Formula, Symmetry, System, Functional, Remark, Result, experiment
Nb4AsP3, Pmm2, "Mo substituting for Nb (site 1 of 6), 1 in 16", r²SCAN, -, lattice parameter along the a axis 3.366 Å; lattice constant b 6.710 Å; c lattice constant 11.50 Å; avg. dopant–NN distance (6 neighbors) 2.519 Å; volume change per atom -0.697 %, -
RuAgCu2, -, "(11-20) film, about 8 Å thick", r²SCAN, -, magnetization M 0.20 μ_B/atom, -
Pd2AgAuZn, Cmcm, -, PET-OMAD-S (machine-learned potential), -, heat of formation -0.31 eV atom⁻¹, -
PtNi3Al4, I4/mmm, "V_Pt×, 32-atom simulation cell", r²SCAN, -, DOS within ~0.4 eV of EF 0.422 states/eV per atom, -
CaLa2Bi9, P4/mmm, "V_Bi× (site 1 of 4), 24-atom simulation cell", HSEsol, -, DOS within ~0.4 eV of EF 0.511 states/eV per atom, -
Ta3Cr, P4/mmm, "(110) surface plane, d_slab = 6.7 Å", LDA, -, DOS within ~0.2 eV of EF 1.333 states/eV per atom, -
Ni4Au2Si7, C2/m, -, HSE, -, DOS within ~0.4 eV of EF 0.139 states/eV per atom, -
BaCuAlSi2, I-4m2, "Zn substituting for Si, 1 in 10", GGA-PBEsol, -, substitution energy 0.17 eV, -
Sc4Ir2Rh, R-3m, "(0001) surface plane, d_slab = 14.6 Å", PET-OMat-S (machine-learned potential), -, surface energy per unit area 0.98 J/m2, -
Ti4AlSiN2, P-6m2, -, PET-MAD-S 1.6 (machine-learned potential), -, G_VRH 115.0 GPa; VRH Young's modulus 276.1 GPa; single-crystal elastic constant C11 271.5 GPa; single-crystal elastic constant C12 58.21 GPa; single-crystal elastic constant C13 109.0 GPa; single-crystal elastic constant C33 302.9 GPa, -
Cr4NiGaS8, I-4m2, "Bi_S (next to 3 Cr and 1 Ni), 1/16 substitution", r²SCAN, doubtful, DOS within ~0.4 eV of EF 0.303 states/eV per atom; spin polarization P close to the Fermi level 39.12 %; total magnetic moment per cell 21.55 μB; largest atomic spin magnetic moment 3.029 μB, -
ordered Cd0.25Zn0.75Se0.5Te0.5, P3m1, "(11-20) surface plane, d_slab = 6.3 Å", r²SCAN+D3(BJ)-ATM, -, surface energy per unit area 0.34 J/m2, -
YPt4Ge, -, "(001)-oriented film, ≈14-Å-thick layer with the outermost Y substituted by Sc, indices in the ordered crystal's lattice basis", r²SCAN, -, work function φ 4.29 eV, -
rubidium hexafluorosilicate (Rb2SiF6), Fm-3m, "(110) surface plane, d_slab = 11.9 Å", PBEsol+D3(BJ), -, E_vac − E_VBM 8.01 eV, -
Ca2Ag3Au5P4, Pm, -, PET-MAD-S 1.6 (machine-learned potential), -, cell volume per atom 19.1 Å³/atom, -
Sc3RuPt2, P-3m1, "(10-10) surface plane, d_slab = 3.9 Å", GGA-PBEsol, -, surface energy per unit area 1.82 J/m2, -
strontium orthostannate (Sr2SnO4), Cmce, "Lu_Sr, 1/8 substitution", optB88-vdW, doubtful: it includes the strain energy of another functional's geometry, substitution energy 0.15 eV, -
chromium silicon telluride (CrSiTe3), R-3, "2D sheet, thickness 1 layer", HSE, -, calculated electronic band gap 1.01 eV, "bulk CrSiTe3 (layered rhombohedral R-3): band gap = 0.4 eV (single crystal, 300 K, UV-visible absorption)"
ZrRuI6, P31m, "Sc substituting for Zr, 1 in 6", r²SCAN+D3(BJ), -, substitution energy -0.15 eV, -
ZrCl, P-3m1, "sheet, 1 layer", LDA, -, DOS within ~0.2 eV of EF 0.563 states/eV per atom, -
Ba2AuIn4Ge3, C222, "Ga_Ge (4-fold site), 1/9 substitution", r²SCAN, -, substitution energy -0.25 eV, -
Mn2FeGe, P4/mmm, "Ti_Mn, 1/16 substitution", PET-OMat-S (machine-learned potential), -, substitution energy -0.60 eV, -
Ba2CoWO6, Fm-3m, "N substituting for O, 16.7% N", LDA+U, -, DOS within ~0.4 eV of EF 0.056 states/eV per atom; spin polarization P close to the Fermi level -53.96 %; total magnetic moment per cell 3.997 μB; largest atomic spin magnetic moment 2.972 μB, -
Co2PdNi4, R-3m, "(11-20) surface plane, d_slab = 5.0 Å", GGA-PBEsol, -, magnetization M 0.97 μ_B/atom, -
BaPdIn, P-62m, "(10-10) surface plane, d_slab = 20.1 Å", r²SCAN+D3(BJ), doubtful: it includes the strain energy of another functional's geometry, surface energy per unit area 0.78 J/m2, -
ZnCu2Ag12, Immm, -, r²SCAN+rVV10, doubtful: it includes the strain energy of another functional's geometry, heat of formation 0.04 eV atom⁻¹, -
ordered LiBa0.5Ca0.5P, P-3m1, "V_P×, 54-atom simulation cell", GGA-PBEsol, doubtful, total magnetic moment per cell 0.180 μB; largest atomic spin magnetic moment 0.007 μB, -
BaZnSe2, Pnma, "(001) surface plane, d_slab = 22.8 Å", vdW-DF3-opt1, -, electron affinity 3.50 eV, -
CdHg2ZnS4, I-42m, "(100) surface, 8.6 Å film", LDA, doubtful: it includes the strain energy of another functional's geometry, surface energy per unit area 0.86 J/m2, -
YZnAsO, R-3m, "V_Y×, 32 atoms per supercell, pure elements as reference", r²SCAN, -, ΔEf 7.17 eV, -
La2Rh3CuAl4, P-4m2, "Ni substituting for Cu, 1 in 4", r²SCAN, -, lattice parameter along the a axis 4.285 Å; c lattice constant 10.23 Å; avg. dopant–NN distance (4 neighbors) 2.417 Å; volume change per atom -0.340 %, -
Rb5AgSb2, R-3m, -, r²SCAN, -, lattice parameter along the a axis 6.233 Å; c lattice constant 29.78 Å, -